Calculated properties

rock-salt zirconium monoxide by AM05 → density of states within about 0.2 eV of the Fermi level 0.485 states/eV per atom
GeHf2C2Sn (space group Imm2) by r2SCAN → density of states within about 0.2 eV of the Fermi level 0.238 states/eV per atom
rock-salt lanthanum arsenide (space group Fm-3m, #225), under biaxial strain of +4.5% in the (001) plane by vdW-DF-cx (remark: doubtful) → density of states within about 0.2 eV of the Fermi level 0.098 states/eV per atom
NbReS2Se2 (space group P3m1) by r2SCAN → density of states within about 0.2 eV of the Fermi level 0.593 states/eV per atom, spin polarisation near the Fermi level 19.17 %, largest spin moment on one atom 0.520 μB
LuLaTe6, sheet, +1.5% biaxial strain in its plane by r2SCAN (remark: doubtful) → density of states within about 0.2 eV of the Fermi level 0.244 states/eV per atom
PdPtNi2Si4 (space group Pm, #6) by WC → density of states within about 0.2 eV of the Fermi level 0.264 states/eV per atom
AuSn2 (space group Fm-3m, #225) by PBE → density of states within about 0.2 eV of the Fermi level 0.576 states/eV per atom
GeSiCSn (space group Pmn21, #31) by LDA → density of states within about 0.2 eV of the Fermi level 0.286 states/eV per atom
Re3Co5 (space group Pmm2, #25) by PW91 → density of states within about 0.2 eV of the Fermi level 0.978 states/eV per atom, spin polarisation near the Fermi level -24.53 %, largest spin moment on one atom 1.344 μB
LuGaSn (space group Imma, #74), P = 3 GPa by PBE → density of states within about 0.2 eV of the Fermi level 0.454 states/eV per atom
ordered Sn0.375Si0.125Ge0.5 (space group P3m1, #156), uniaxial strain ε = +3% along [0001] by revPBE → density of states within about 0.2 eV of the Fermi level 0.199 states/eV per atom
nickel beryllide (space group Pm-3m, #221) by PBE → density of states within about 0.2 eV of the Fermi level 0.483 states/eV per atom, mean Fermi velocity 4.175 10⁵ m/s, shear modulus (Hill average) 91.83 GPa, Young's modulus (Hill average) 235.9 GPa, elastic constant C11 249.5 GPa, elastic constant C12 148.4 GPa; vs measured: Young's modulus = 186 GPa
Sc6VTe2 (space group P-62m) by SCAN → density of states within about 0.2 eV of the Fermi level 0.657 states/eV per atom
TaHfN (space group P31m, #157), using the TaNbN cell parameters by r2SCAN → density of states within about 0.2 eV of the Fermi level 0.336 states/eV per atom
WHfSi2 (space group P-6m2) by r2SCAN → density of states within about 0.2 eV of the Fermi level 0.418 states/eV per atom, mean Fermi velocity 4.531 10⁵ m/s
L12 TaIr3 by PBE → density of states within about 0.2 eV of the Fermi level 0.366 states/eV per atom, mean Fermi velocity 5.997 10⁵ m/s, shear modulus (Hill average) 209.8 GPa, Young's modulus (Hill average) 518.5 GPa, elastic constant C11 538.1 GPa, elastic constant C12 221.2 GPa